Computed values

According to DFT-PBEsol, Fe$_{5}$Co$_{4}$Mn in P4/mmm has a formation energy of 0.01 eV/atom.
At the DFT-PBE level, Ta$_{2}$Nb$_{4}$CN$_{2}$ in C2 shows a density of states within about 0.2 eV of the Fermi level of 0.333 states/eV per atom.
According to SevenNet-0 (machine-learned potential), InAlO3 in R32 has a shear modulus (Hill average) of 74.65 GPa, a Young's modulus (Hill average) of 196.7 GPa, an elastic constant C11 of 305.9 GPa, an elastic constant C12 of 154.0 GPa, an elastic constant C13 of 111.6 GPa and an elastic constant C33 of 261.7 GPa.
According to PET-MAD-S 1.6 (machine-learned potential), AgCuPdIn in F$\bar{4}$3m (remark: without LO-TO splitting) has a highest zone-center phonon frequency of 171 cm-1.
According to DFT (LDA), β-GaS in P63/mmc has an elastic constant C33 of 41.45 GPa, an elastic constant C44 of 10.65 GPa and a Poisson's ratio (Hill average) of 0.247. When it is measured, the C33 is 36.4 GPa (β, neutron scattering) and the C44 is 9.8 GPa (Brillouin scattering by Polian et al.).
At the DFT-PBEsol level, B1 indium nitride (at a pressure of 3 GPa) (remark: without LO-TO splitting) shows a highest zone-center phonon frequency of 295 cm-1. Experiment gives InN (F-43m) a highest zone-centre phonon of 457 cm⁻¹ (film, Raman scattering).
At the MACE-MPA-0 (machine-learned potential) level, NiAs-type PtBi in P63/mmc shows a shear modulus (Hill average) of 27.14 GPa, a Young's modulus (Hill average) of 74.74 GPa, an elastic constant C11 of 127.3 GPa, an elastic constant C12 of 91.52 GPa, an elastic constant C13 of 72.57 GPa and an elastic constant C33 of 188.9 GPa.
At the DFT-PBE level, FePt2Ni in P4/mmm (+1% biaxial strain in the (110) plane) (remark: doubtful) shows a mean Fermi velocity of 3.202 10⁵ m/s.
At the DFT-PBEsol level, Hf$_{2}$TiVO$_{8}$ in Cm (under uniaxial strain of -2.25% in the [001] direction, other dimensions fixed) shows a largest spin moment on one atom of 0.909 μB, an energy relative to the unstrained cell of 6.159 meV/atom and a uniaxial stress, positive in tension of -6.450 GPa.
At the DFT-PBE level, hexagonal SmFe₆As₃P in P6̄m2, No. 187 shows a volume of 13.3 Å³/atom.
According to DFT-PBEsol, Ni$_{6}$GaAl in P4/mmm (at a pressure of 4.5 GPa) (remark: doubtful: the average over energy may be far from the value at the Fermi level itself, and can even change the other way) has a density of states within about 0.2 eV of the Fermi level of 0.899 states/eV per atom.
According to DFT-PBE, PbAs2S4 in Pnma has a longest distance from S to its first shell of neighbours of 2.522 Å.
At the PET-OMAD-S (machine-learned potential) level, HfWN2 in P-6m2 shows a volume of 10.6 Å³/atom.
At the rev-vdW-DF2 level, Sn$_{2}$SeTe in P4mm shows a density of states within about 0.2 eV of the Fermi level of 0.436 states/eV per atom and a mean Fermi velocity of 6.067 10⁵ m/s.
According to MACE-MPA-0 (machine-learned potential), LaScTiBiO$_{6}$ in Pm (at a pressure of 6 GPa) has a volume of 13.9 Å³/atom.
According to DFT-PBE, SnPbSeTe in Pmn2$_{1}$ (at a pressure of 3 GPa) (remark: doubtful: the gap is so narrow that the bands may be inverted) has a mean electron effective mass of 0.17 m_e.